DFT results

CuSbS2 (Pnma), +5.4% shear strain between [100] and [001] by HSE06 -> calculated E_gap 1.44 eV [experiment: CuSbS2 (Pnma): band gap = 1.5 eV (direct, p-type)]
RuO2 (P42/mnm) by LDA -> density of states within about 0.2 eV of the Fermi energy 0.568 states/eV per atom
BaSrTiZrO6 (F-43m, #216) by PBE (remark: doubtful: it includes the strain energy of another functional's geometry) -> E_f -3.17 eV atom⁻¹
Mg4HfTiO8 (P222_1, #17), +2.4% (001) biaxial strain by r2SCAN -> a 6.186 Å, unit-cell parameter b 6.219 Å, lattice parameter c 8.272 Å, ρ 4.712 g/cm3, mean nearest-neighbor separation 1.987 Å, shortest Hf nearest-neighbour distance 2.037 Å
Sn2Ge2SeTe3 (Pm, #6), -0.5% (001) biaxial strain by rev-vdW-DF2 -> mean atomic volume 28.8 A^3/atom
A15 Zr3Au, -2% (110) biaxial strain by EAM (force field) -> mean atomic volume 22.8 A^3/atom [experiment: unstrained Zr3Au (Pm-3n): volume = 20.64 Å³/atom (diffraction)]
Au2BrCl (I4_1md, #109) by PBE+D3(BJ) (remark: without LO-TO splitting) -> highest optical phonon frequency at Γ 299 cm⁻¹
Li2AuTl (F-43m) by PW91 -> density of states within about 0.2 eV of the Fermi energy 0.318 states/eV per atom, average band velocity magnitude at E_F 9.883 10⁵ m/s
LiAlSn2P4 (I-4, #82), under an applied pressure of 3 GPa by PBE -> mean atomic volume 22.4 A^3/atom
PbCdS2 (P3m1, #156), under an applied pressure of 4.5 GPa by PBE0 -> calculated direct band gap 3.084 eV
GaAlN2 (P3m1), +1.5% uniaxial strain along [0001] by PBEsol -> electron effective mass 0.22 m0
Sn3SiO8 (C2, #5), cell parameters taken from SiGe3O8 by r2SCAN -> electron effective mass 0.39 m0
Ag3CuCo2Sn2 (Amm2, #38) by CHGNet 0.3.0 (machine-learned potential) -> mean atomic volume 16.6 A^3/atom
CdZnSnO4 (Imma, #74) by LDA -> electron effective mass 0.18 m0
zinc metatitanate (ZnTiO3) (R-3c, #167) by PBEsol -> E_f -2.42 eV atom⁻¹ [experiment: ZnTiO3 (R-3): formation enthalpy = -309.1 kcal/mol, or -2.681 eV/atom (298 K)]
PtLiSi (F-43m, #216), +3% (001) biaxial strain by r2SCAN -> density of states within about 0.2 eV of the Fermi energy 0.427 states/eV per atom, average band velocity magnitude at E_F 8.520 10⁵ m/s, strain energy per atom 9.489 meV atom⁻¹, ⟨σ_∥⟩ (tension positive) 3.509 GPa